Q: What does PET-OMAD-S+D3(BJ) (machine-learned potential) give for C6H18Cl4P2Si (space group P21/c) (at a pressure of 2 GPa)?
A: The average volume per atom is 9.3 Å³ per atom.
When C6H18Cl4P2Si (P21/c) at ambient pressure is measured, the volume is 11.17 Å³/atom (120 K, diffraction).

Q: What does r2SCAN+D3(BJ) give for Nb2WTiO8 (space group Cmmm)?
A: The computed E_gap is 0.00 eV.